HSE06@PBE gives a (11$\bar{2}$0) slab of ordered K$_2$Se$_{0.5}$Te$_{0.5}$ (R$\bar{3}$m) (11.1 Å film) an ionization energy of 4.28 eV.

DFT-LDA gives the (101) surface of KAlTe2 (I4/mcm) (8.0 Å film) an ionization energy of 4.91 eV.

Measurements on PbTe (Fm-3m) find an ionisation energy of 5 eV (photoemission threshold). GGA-PBEsol gives the (001) surface of rock-salt PbTe (Fm-3m) (9.6 Å film) an ionization energy of 4.52 eV.

GGA-PBEsol predicts that a 2D sheet of SnZrO$_4$ has an ionization energy of 8.02 eV.

In the lab, SiO2 (amorphous) shows an ionisation energy of 9.4 eV. HSE06@PBE predicts that a (001) slab of alpha-cristobalite SiO$_2$ (P4$_1$2$_1$2) (10.6 Å film) has an ionization energy of 9.55 eV.

r²SCAN+rVV10 predicts that a sheet of HgPSe3 (C2/c) (2 layers) has an ionization energy of 6.04 eV.

As measured, MgO (Fm-3m) has an ionisation energy of 6.7 eV (MIES). rSCAN predicts that a (10$\bar{1}$0) slab of h-MgO (9.1 Å film) has an ionization energy of 5.61 eV.

HSE06@PBE predicts that the (0001) surface of Mg2Pt3O8 (R-3m) (14.5 Å film) has an ionization energy of 7.98 eV.

r²SCAN predicts that a 2D sheet of Sb$_2$AsPO$_8$ (remark: doubtful) has an ionization energy of 6.86 eV.

Experiment gives GaS (P63/mmc) an ionisation energy of 6.5 eV (ultraviolet photoemission in ultrahigh vacuum). DFT-LDA gives a 2D sheet of β-GaS (2 layers) an ionization energy of 6.00 eV.

WC gives a 2D sheet of AsSbBr$_3$I$_3$ (remark: doubtful) an ionization energy of 6.42 eV.

Experiment gives WS2 (R3m) an ionisation energy of 5.74 eV (film, 1 layer). BLYP gives a 2D sheet of 2H-WS$_2$ (P6$_3$/mmc) (3 layers) an ionization energy of 5.01 eV.

HSE06@PBE predicts that a (100) slab of ZrSiO$_4$ (I$\bar{4}$m2) (3.7 Å film) has an ionization energy of 8.59 eV.

HSE06+D3(BJ) gives a 2D sheet of GaSe an ionization energy of 6.25 eV.

r²SCAN predicts that a sheet of HfSSe (Cm) (2 layers) has an ionization energy of 6.01 eV.

PBEsol+D3(BJ) gives a sheet of Sb4SSeTe4 (Pm) (2 layers) (remark: doubtful) an ionization energy of 5.50 eV.

r²SCAN+D4 predicts that a (100) slab of Cd$_2$HgTe$_3$ (I$\bar{4}$m2) (7.1 Å film) has an ionization energy of 5.40 eV.

PBE+D3 gives a (10$\bar{1}$0) slab of wurtzite AlP (16.7 Å film) an ionization energy of 5.69 eV.

DFT-LDA gives a (11$\bar{2}$0) slab of NaInSe$_2$ (R$\bar{3}$m) (5.9 Å film) an ionization energy of 4.82 eV.

GGA-PBEsol gives the (010) surface of InGaS2Te (Imm2) (7.5 Å film) an ionization energy of 5.17 eV.

In the lab, AlAs (F-43m) shows an ionisation energy of 6 eV. DFT-LDA predicts that a (110) slab of AlAs (18.2 Å film) has an ionization energy of 5.51 eV.

HSE06@PBE predicts that a (110) slab of Rb$_3$BrI$_2$ (P4/mmm) (9.1 Å film) has an ionization energy of 5.71 eV.

GGA-PBEsol predicts that the (010) surface of InGa2As3 (Cmc21) (7.1 Å film) has an ionization energy of 4.95 eV.

HSE predicts that a (11$\bar{2}$0) slab of ordered In$_{0.5}$Ga$_{0.5}$Sb$_{0.5}$As$_{0.5}$ (P3m1) (6.6 Å film) has an ionization energy of 5.43 eV.

r²SCAN predicts that a (0001) slab of CaMg$_2$Sb$_2$ (P$\bar{3}$m1) (14.9 Å film) has an ionization energy of 4.02 eV.

PW91 gives a (110) film of InP (about 8 Å thick, with As for the outermost P) an ionization energy of 4.94 eV.

r²SCAN+D3(BJ) gives a 2D sheet of CdGeI$_6$ (P312) (2 layers) an ionization energy of 6.28 eV.

PBE+D3(BJ) predicts that a (11$\bar{2}$0) slab of RbLiO (P6$_3$/mmc) (3.4 Å film) has an ionization energy of 1.80 eV.

PBE+D3 gives a (010) slab of Ca$_2$PbO$_4$ (Pbam) (14.9 Å film) an ionization energy of 4.91 eV.

r²SCAN+rVV10 gives a 2D sheet of poitevinite (H$_2$CuSO$_5$) (2 layers) an ionization energy of 7.63 eV.

PBE+D3(BJ) gives a 2D sheet of ordered In$_{0.5}$Ga$_{0.5}$S (R3m) (2 layers) (remark: doubtful) an ionization energy of 5.77 eV.

r²SCAN predicts that a 2D sheet of TiSn$_2$S$_6$ (C2/m) (1 layer) has an ionization energy of 6.70 eV.